When a neutral vacant oxygen site (next to 1 Hf and 1 Zr) in La<sub>2</sub>HfZrO<sub>7</sub> in No. 74 (44-atom simulation cell) is calculated with HSE06 hybrid DFT, the theoretical widest gap near the Fermi level is 3.522 eV and the theoretical gap between filled and empty levels is 1.751 eV.
When an aluminum atom occupying a platinum lattice site in PtS<sub>2</sub>O<sub>8</sub> in No. 12 (substituted fraction x = 1/4) is calculated with HSE06+D3(BJ), the theoretical widest gap near the Fermi level is 2.944 eV, the theoretical gap between filled and empty levels is 0.450 eV, the net spin moment of the cell is 1 μB and the largest spin moment on one atom is 0.326 μB.
When a neutral vacant phosphorus site in Rb<sub>2</sub>AsP<sub>2</sub> in No. 69 (30-atom simulation cell) is calculated with HSE06 hybrid DFT, the theoretical widest gap near the Fermi level is 0.607 eV, the theoretical gap between filled and empty levels is 0.607 eV, the net spin moment of the cell is 1 μB and the largest spin moment on one atom is 0.163 μB.
When an iron atom occupying a molybdenum lattice site (site 1 of 3) in WMo<sub>3</sub>SSe<sub>7</sub> in No. 6 (substituted fraction x = 1/12) is calculated with DD-PBE0, the theoretical widest gap near the Fermi level is 0.537 eV, the theoretical gap between filled and empty levels is 0.537 eV, the net spin moment of the cell is 2 μB and the largest spin moment on one atom is 1.730 μB.
When a cadmium atom occupying a silicon lattice site in orthorhombic silicon(IV) selenide in No. 72 (substituted fraction x = 1/12) is calculated with r²SCAN+D3(BJ), the theoretical widest gap near the Fermi level is 1.874 eV and the theoretical gap between filled and empty levels is 0.000 eV. In experiments on undoped SiSe2 (phase not stated), the band gap is 2.4 eV.
We ran HSEsol on a manganese atom occupying a gold lattice site in BaLaAuTe<sub>3</sub> in No. 63 (substituted fraction x = 1/6) and found that its theoretical widest gap near the Fermi level is 1.127 eV, its net spin moment of the cell is 4 μB and its largest spin moment on one atom is 4.490 μB.
We ran r2SCAN meta-GGA on a neutral vacant selenium site (site 1 of 7) in W<sub>2</sub>Mo<sub>2</sub>SSe<sub>7</sub> in No. 156 (36-atom simulation cell) and found that its theoretical widest gap near the Fermi level is 0.607 eV and its theoretical gap between filled and empty levels is 0.607 eV.
When a cobalt atom occupying a germanium lattice site (4-fold site) in Ge<sub>3</sub>N<sub>4</sub> (trigermanium tetranitride) in No. 141 (substituted fraction x = 1/12) is calculated with DFT (PBEsol) (remark: doubtful: the moment doesn't fit the electron count, so bands are partly filled on this k-mesh), the theoretical widest gap near the Fermi level is 0.406 eV and the theoretical gap between filled and empty levels is 0.000 eV.
We ran HSE06 hybrid DFT on La<sub>2</sub>YLuO<sub>6</sub> in No. 14 and found that its theoretical widest gap near the Fermi level is 6.369 eV and its theoretical gap between filled and empty levels is 6.369 eV.
We ran r²SCAN+rVV10 on a neutral vacant indium site (site 4 of 4) in In<sub>7</sub>P<sub>3</sub>As<sub>4</sub> in No. 44 (28-atom simulation cell) and found that its theoretical widest gap near the Fermi level is 0.210 eV and its theoretical gap between filled and empty levels is 0.000 eV.
We ran r2SCAN meta-GGA on a neutral In vacancy (site 1 of 2) in Sc3In2Al3N8 in P3m1 (48-atom cell) and found that its theoretical widest gap near the Fermi level is 1.311 eV and its theoretical gap between filled and empty levels is 0.035 eV.
We ran DSH on SrTa<sub>2</sub>O<sub>6</sub> (strontium metatantalate) in No. 123 and found that its theoretical widest gap near the Fermi level is 4.699 eV and its theoretical gap between filled and empty levels is 4.699 eV. When SrTa2O6 (Pnma) is measured, the band gap is 4.4 eV (powder, diffuse-reflection absorption spectroscopy).
We ran optB86b-vdW on neutral tellurium on the selenium site (site 7 of 7) in Ga<sub>7</sub>AlTeSe<sub>7</sub> in No. 156 (48-atom simulation cell) and found that its theoretical widest gap near the Fermi level is 0.732 eV and its theoretical gap between filled and empty levels is 0.732 eV.
When a neutral P-on-Hg antisite in SrCaHgP2 in Cmc21 (30-atom cell) is calculated with HSE06 hybrid DFT, the theoretical widest gap near the Fermi level is 0.432 eV and the theoretical gap between filled and empty levels is 0.000 eV.
We ran HSE06 hybrid DFT on neutral zirconium on the titanium site in ZrTi<sub>2</sub>O<sub>6</sub> in No. 5 (36-atom simulation cell) and found that its theoretical widest gap near the Fermi level is 5.582 eV and its theoretical gap between filled and empty levels is 5.582 eV.
When MgZn<sub>7</sub>O<sub>8</sub> in No. 8 is calculated with HSE06 hybrid DFT, the theoretical widest gap near the Fermi level is 2.780 eV and the theoretical gap between filled and empty levels is 2.780 eV.
We ran HSE06 hybrid DFT on a lead atom occupying an indium lattice site (site 1 of 4) in In<sub>2</sub>Ga<sub>2</sub>P<sub>3</sub>As in No. 6 (substituted fraction x = 1/8) and found that its theoretical widest gap near the Fermi level is 0.256 eV and its theoretical gap between filled and empty levels is 0.000 eV.
When MgZn5S3Se3 in Cm is calculated with HSE06 hybrid DFT, the theoretical widest gap near the Fermi level is 2.847 eV and the theoretical gap between filled and empty levels is 2.847 eV.
We ran PBEsol0 on K<sub>3</sub>AuSe<sub>2</sub> in No. 167 and found that its theoretical widest gap near the Fermi level is 3.618 eV and its theoretical gap between filled and empty levels is 3.618 eV.
When a neutral O interstitial in In6PAs5 in R3 (24-atom cell) is calculated with r²SCANh, the theoretical widest gap near the Fermi level is 0.824 eV and the theoretical gap between filled and empty levels is 0.824 eV.
When a lead atom occupying a gallium lattice site (site 1 of 8) in Ga<sub>8</sub>TeSe<sub>5</sub>S<sub>2</sub> in No. 6 (substituted fraction x = 1/32) is calculated with HSE06+D3(BJ), the theoretical widest gap near the Fermi level is 0.964 eV and the theoretical gap between filled and empty levels is 0.000 eV.
When RbK2SbBr6 in No. 146 is calculated with HISS, the theoretical widest gap near the Fermi level is 4.192 eV and the theoretical gap between filled and empty levels is 4.192 eV.
When a europium atom occupying a lanthanum lattice site in 3R-LaCuO<sub>2</sub> (Eu doping level: 6.25%) is calculated with HISS (remark: doubtful), the theoretical widest gap near the Fermi level is 3.786 eV.
When a barium atom occupying a cesium lattice site in CsTe in No. 55 (Ba doping level: 6.25%) is calculated with B1WC, the theoretical widest gap near the Fermi level is 0.877 eV, the net spin moment of the cell is 1 μB and the largest spin moment on one atom is 0.147 μB.